Simulation summary

formula	symmetry	case	experiment	functional	remark	result
HfZr3S3Se5	Cm	at 8 GPa	-	HSE06+D3(BJ)	-	calculated smallest direct gap 0.566 eV
Be2AlGaSi2As6	P1	-	-	HSE06	-	calculated smallest direct gap 1.990 eV; hole mass (harmonic mean over directions) 0.283 m_e
Al5N3PAs	Imm2	(010)-plane biaxial strain: +1%, cell clamped out of plane	-	r2SCAN	doubtful: the gap is so narrow that the bands may be crossed or inverted	calculated smallest direct gap 0.516 eV
Ge9C	I-4	-	-	AM05	-	calculated smallest direct gap 0.276 eV
beta-InSe	-	at a pressure of 2 GPa	InSe (P63/mmc) at ambient pressure: band gap = 1.34 eV (single crystal, 17 K, optical absorption edge)	GLLB-SC	-	calculated smallest direct gap 1.084 eV
KYHfTiO6	F-43m	at a pressure of 8 GPa	-	PBE0	-	calculated smallest direct gap 4.612 eV
InBiSi2O7	C2	-	-	rVV10	-	calculated smallest direct gap 3.415 eV
BaLi4Sb2	R-3m	-	-	PBEsol	-	calculated smallest direct gap 1.090 eV
C4H3N3	Pc	at a pressure of 6 GPa	-	GLLB-SC	-	calculated smallest direct gap 5.995 eV
CdAs2	I4122	+1% biaxial strain in the (110) plane	-	r2SCAN	-	calculated smallest direct gap 1.127 eV
HfSn4S8Se2	C2/m	-1.5% biaxial strain in the (001) plane	-	HSE06+D3(BJ)	-	calculated smallest direct gap 1.797 eV
AlBN2	P-4m2	(110)-plane biaxial strain: +3%, cell clamped out of plane	-	PBEsol	-	calculated smallest direct gap 2.974 eV